[HSEsol] RbCdP (No. 109): calculated VBM–CBM gap = 0.24 eV
[hybrid DFT (HSE06)] AlSbSe2S (No. 62): calculated VBM–CBM gap = 2.00 eV
[DFT (r2SCAN)] LuNi3Sn2 (P-62m): calculated VBM–CBM gap = 0.00 eV
[hybrid DFT (HSE06)] NaGaH4 (sodium gallium hydride) (No. 63): calculated VBM–CBM gap = 5.81 eV
[DD-r2SCANH with spin-orbit coupling] β′-molybdenum trioxide: calculated VBM–CBM gap = 3.22 eV [measured: MoO3 (Pnma): band gap = 2.8 eV (powder, diffuse reflectance)]
[DD-RSH-CAM with spin-orbit coupling] LiCd2AlS4 (I-42m): calculated VBM–CBM gap = 4.26 eV
[DFT (r2SCAN)] Ti2Ga3 (No. 83): calculated VBM–CBM gap = 0.00 eV
[DFT (r2SCAN)] Zr2BeSiSb2 (No. 115): calculated VBM–CBM gap = 0.00 eV
[GW (G0W0 from r2SCAN)] Na3VO4 (P63mc), start: r²SCAN: calculated VBM–CBM gap = 6.71 eV
[hybrid DFT (HSE06)] Cu2SnS4 (No. 166): calculated VBM–CBM gap = 0.00 eV
[hybrid DFT (HSE06)] Zr4OCl4 (R-3m): calculated VBM–CBM gap = 0.00 eV
[DFT (r2SCAN)] TaRe2SiN2 (No. 164): calculated VBM–CBM gap = 0.00 eV
[DFT (r2SCAN)] Na5Ru2P2 (No. 139): calculated VBM–CBM gap = 0.00 eV
[hybrid DFT (HSE06)] Mg3SiTe (No. 129): calculated VBM–CBM gap = 1.31 eV
[hybrid DFT (HSE06)] Li2SrCl4 (No. 121): calculated VBM–CBM gap = 6.30 eV
[r2SCAN+rVV10] Tl3TaS4 (P-43m): calculated VBM–CBM gap = 3.68 eV [measured: Tl3TaS4 (I-43m): optical gap = 2.6 eV (optical transmittance edge)]